beta-PbO2 (under biaxial strain of +1.2% in the (100) plane) was studied in DFT (PBEsol), where its minimum optical phonon frequency ω_min at the Γ point (imaginary modes negative) equals 25.12 cm⁻¹. Within r2SCAN meta-GGA, Al2ScSn (space group P4/mmm) is found to have a theoretical density of 4.712 g/cm^3, a ⟨d_NN⟩ of 3.003 Å, a length of lattice vector a of 4.253 Å, a cell length c of 4.240 Å and a ⟨d⟩ from the Al site to its 12 NNs of 3.004 Å. Within EAM (force field), FePdPt2 (space group P4/mmm) (-0.75% [110] uniaxial strain) is found to have an atomic volume of 13.8 Å^3/atom. ordered In0.5Ga0.5Al2N2P (space group Cm) was studied in HSE06 hybrid DFT, where its calculated Vickers hardness (empirical relation) equals 10.36 GPa, its polycrystalline longitudinal sound velocity equals 7.593 km/s, its aggregate shear-wave velocity V_S equals 4.165 km/s and its elastic Debye temperature θ_D equals 568.8 K. Within r2SCAN meta-GGA, Li2ZnGeS4 (space group I-42m) is found to have a minimum optical phonon frequency ω_min at the Γ point (imaginary modes negative) of 110.5 cm⁻¹, a relative permittivity ε_r (electronic contribution, averaged over directions) of 4.663, a mean long-wavelength refractive index of 2.159 and a Δn (n_e − n_o) of -0.121. Fr2PdH6 (space group Fm-3m) (P = 1 GPa) was studied in HSE06 hybrid DFT, where its computed minimum direct band gap equals 4.322 eV. Pd3Cu (space group P6_3/mmc) was studied in DFT (PBEsol), where its intrinsic resistivity at 300 K equals 11.7 micro-ohm cm. Within HSE06 hybrid DFT, TiCuZnGe (space group Pmmm) is found to have a computed band gap of 0.00 eV. ordered Sr0.5Ba0.5O2 (space group C2) (same cell size and shape as SrCaO4) was studied in HSE06 hybrid DFT, where its computed band gap equals 4.30 eV. CsK2AsO4 (space group I-42m) (P = 2.5 GPa) was studied in MACE-MPA-0 (machine-learned potential), where its atomic volume equals 19.9 Å^3/atom. ScZrRuPt (space group F-43m) (under biaxial strain of +1% in the (001) plane) was studied in PBEsol+DMFT, where its largest lasting magnetic moment of any d shell in the paramagnetic regime equals 0.101 Bohr magnetons, its maximum instantaneous local moment of a d shell equals 1.469 Bohr magnetons and its mass enhancement m*/m equals 1.061. Cs3Ag2Cl2Br3 (space group I4/mmm) (+2% strain along [110], no Poisson relaxation) was studied in HSE06 hybrid DFT, where its computed band gap equals 3.52 eV. AgInGa (space group Ima2) (same cell size and shape as AgInSn) was studied in rMGGAC, where its density of states within about 0.2 eV of the Fermi energy equals 0.418 states/eV per atom. YGeNO2 (space group Imma) was studied in r2SCAN meta-GGA, where its CBM effective mass equals 0.70 mₑ. Within DFT (PBEsol), SrO (space group P4_2/mnm) (same cell size and shape as BaO) is found to have a computed minimum direct band gap of 2.019 eV. Experimentally, unstrained SrO (NaCl structure, Fm-3m) has a smallest direct gap of 5.79 eV (2 K, at X). Ba6ZrSe8 (space group Fm-3m) was studied in r2SCAN meta-GGA, where its static k value equals 12.9. CaPdTe (space group I41md) was studied in DFT (PBEsol), where its C44 equals 11.19 GPa, its Poisson's ratio (Hill) equals 0.379, its polycrystalline longitudinal sound velocity equals 3.827 km/s, its aggregate shear-wave velocity V_S equals 1.687 km/s and its elastic Debye temperature θ_D equals 195.5 K. PdTeSe (space group P21/c) (+1.6% uniaxial strain along [010], other dimensions held) was studied in rVV10, where its density of states within about 0.4 eV of the Fermi energy equals 0.596 states/eV per atom, its E_strain equals 2.012 meV/atom and its axial stress under uniaxial loading (tensile positive) equals 1.580 GPa. Fe4ZrSi3 (space group P4/mmm) was studied in HISS (remark: doubtful), where its computed minimum direct band gap equals 1.089 eV. Within r2SCAN meta-GGA, VGeSb (space group I4mm) (on the lattice of VGeAs) is found to have a ⟨d_NN⟩ of 2.600 Å and a ⟨d⟩ from the Sb site to its 10 NNs of 2.718 Å. Cd2Si2P3As (space group C2) was studied in DFT-LDA, where its computed band gap equals 1.14 eV. dhcp Pd (space group P6_3/mmc) was studied in r2SCAN+rVV10, where its atomic volume equals 14.7 Å^3/atom. In the lab, Pd (Fm-3m) shows a volume of 14.71 Å³/atom (diffraction). ordered In0.6Ga0.4P0.4As0.6 (space group C2) was studied in r2SCAN+D3(BJ)+SOC, where its CBM effective mass equals 0.06 mₑ. ordered Hf0.5Zr0.5N (space group P6_3/mmc) was studied in PET-OMat-S (machine-learned potential) (remark: without LO-TO splitting), where its ω_max(Γ) equals 555 cm⁻¹. Within optB86b-vdW, Ca2PtO4 (space group Pbam) is found to have an atomic volume of 12.6 Å^3/atom. TaGeAs (space group I4mm) was studied in DFT-LDA, where its minimum optical phonon frequency ω_min at the Γ point (imaginary modes negative) equals 163.5 cm⁻¹. ScCu4In (space group F-43m) was studied in revTPSS (remark: doubtful: it includes the strain energy of another functional's geometry), where its formation enthalpy equals -0.29 eV atom⁻¹. CaSi3Ge (space group Fmm2) was studied in mBEEF, where its density of states within about 0.2 eV of the Fermi energy equals 0.314 states/eV per atom. CaSrGe (space group F-43m) was studied in PET-OMat-S (machine-learned potential), where its formation enthalpy equals -0.55 eV atom⁻¹. CrPt4Pd (space group Pmmm) was studied in MACE-MPA-0 (machine-learned potential), where its frequency of the highest optical mode at Γ in the computed cell equals 215.9 cm⁻¹. Within r2SCAN meta-GGA, In4BAs4Sb (space group R3m) (P = 3 GPa) is found to have a length of lattice vector a of 4.149 Å, a cell length c of 51.68 Å, a theoretical density of 5.763 g/cm^3, a ⟨d_NN⟩ of 2.496 Å and a ⟨d⟩ from the As site to its 4 NNs of 2.557 Å. Within r2SCAN meta-GGA, ordered CdSe0.5Te0.5 (space group P3m1) is found to have a formation enthalpy of -0.65 eV atom⁻¹.